Simulation summary

When BaAl(BO3)F2 (barium aluminum borate difluoride) in No. 176 is calculated with diffusion Monte Carlo on cohesion (with LDA's fixed nodes, against r2SCAN+rVV10), the ΔE_coh (DMC − DFT) is -0.08 eV/atom.
When GeV4Se4S4 in No. 216 is calculated with r²SCAN, the enthalpy of formation is -1.0 eV/atom.
We ran r²SCAN on MgFeIr in No. 99 and found that its magnetic moment is 0.0 μB/atom.
We ran r²SCAN on a (001)-oriented Na13Pb2 surface in No. 2 and found that its surface energy σ is 0.3 J m-2.
We ran HSE on Er3GaS6 in No. 36 (remark: 4f levels left out) and found that its theoretical bandgap energy is 3.1 eV. In the lab, it shows a band gap of 3.08 eV (powder, optical absorption edge).
When Cs2KMnF6 in No. 139 is calculated with r2SCAN+U (remark: the magnetic order is undecided), the magnetic moment is 0.4 μB/atom.
We ran r2SCAN+rVV10 on TiTe4 in No. 124 and found that its shear modulus is 24 GPa and its modulus of elasticity is 58 GPa.
When a (213)-oriented Ag2ZnGeTe4 surface in No. 82 is calculated with r²SCAN (remark: may be polar), the surface energy σ is 0.4 J m-2.
We ran diffusion Monte Carlo on cohesion (with LDA's fixed nodes, against r2SCAN) on LiAsTeO6 in No. 163 and found that its ΔE_coh (DMC − DFT) is -0.12 eV/atom.
When HfTa2B2 in No. 127 is calculated with r²SCAN, the enthalpy of formation is -0.6 eV/atom.
We ran r²SCAN on a (110)-oriented Heusler Rh2MnSn surface in No. 225 and found that its vacuum work function is 4.6 eV.
We ran r²SCAN on FeCo3Al2 in No. 164 and found that its maximum local magnetic moment is 2.90 μB, its volume magnetization μ_0M is 0.88 T, its absolute value of the spin polarization at E_F is 29 % and its energy gain of the FM state over the most stable alternative spin configuration is 59 meV per magnetic atom.
We ran derived from diffusion Monte Carlo on cohesion (with LDA's fixed nodes) and from the RPA on formation and cohesion (on r2SCAN's orbitals) on Ba2SrO3 in No. 164 and found that its RPA underbinding in the cohesive energy is 0.14 eV/atom.
We ran r²SCAN on a (10-1)-oriented Sc2CuSi2 surface in No. 12 and found that its vacuum work function is 3.7 eV.
When Mn2CoAl in F-43m is calculated with r²SCAN, the volume is 12 Å^3/atom.
We ran the RPA on formation and cohesion (on r2SCAN's orbitals) on Sr2La2O5 in No. 63 and found that its RPA energy of formation ΔE_f is -3.28 eV/atom.